Calculated properties

Formula, Space group, System, experiment, Theory, Result
Ba3Bi3Mg2, P-4m2, -, -, PET-OMat-S (machine-learned potential), mean atomic volume 40.1 Å^3/atom
Hf2O6PbSr, Pmm2, +1.5% biaxial strain in the (001) plane, -, MACE-MPA-0 (machine-learned potential), mean atomic volume 14.7 Å^3/atom
Al2GaN3, P3m1, -0.75% biaxial strain in the (10-10) plane, "Al2GaN3 (alloy, P63mc): band gap 4.87 eV (film, optical transmittance and reflectance)", PBEsol, calculated E_g^dir 3.001 eV
FeLiO7Sb2, C2, -, -, PBE+U, mean atomic volume 13.4 Å^3/atom
tetragonal SiS2, I-42d, -, -, PBE+D3(BJ), energy relative to the Ibam phase -3.76 meV per atom
TaW, Cmmm, -4.5% uniaxial strain along [010], -, EAM (force field), elastic strain energy 30.66 meV per atom; σ_uniaxial (tensile > 0) -12.50 GPa
zinc-blende chromium antimonide, -, -, "CrSb (hexagonal, P63/mmc): ordered moment 2.7 μB (for Cr, neutron diffraction)", r2SCAN, density of states N(E) averaged over approximately E_F ± 0.4 eV 0.422 states/eV per atom; DOS spin polarization near E_F 98.08 %; highest spin moment of any atom 3.509 Bohr magnetons
antifluorite potassium hexachloroplatinate, Fm-3m, -, "volume 24.95 Å³/atom (8 K, diffraction)", PBEsol, mean atomic volume 25.4 Å^3/atom
ordered Mg0.125Zn0.875O, Pm, -, -, SevenNet-l3i5 (machine-learned potential), formation energy -1.59 eV per atom
BeO4Te, I-4, -, -, PBEsol, bulk modulus B 22 GPa
SnSb, P-6m2, on the lattice of PbSb, -, PBEsol, density of states N(E) averaged over approximately E_F ± 0.2 eV 0.579 states/eV per atom
ordered In0.25Ga0.75Te0.5Se0.5, P3m1, -, -, HSE06@PBE, calculated bandgap energy 0.83 eV
Na2ZnSiO4, Pc, +2.4% biaxial strain in the (001) plane, unstrained Na2ZnSiO4 (Pc): volume 12.51 Å³/atom (diffraction), MACE-MPA-0 (machine-learned potential), mean atomic volume 13.4 Å^3/atom
ordered Hf0.5Zr0.5N, P4/mmm, -2% uniaxial strain along [100], -, PBEsol, mean atomic volume 11.5 Å^3/atom
GeTaCSn, Pmm2, -, -, PBE, formation energy 0.55 eV per atom
zinc-blende indium nitride, -, -, InN (P63mc): volume 15.39 Å³/atom (diffraction), PBEsol, mean atomic volume 15.5 Å^3/atom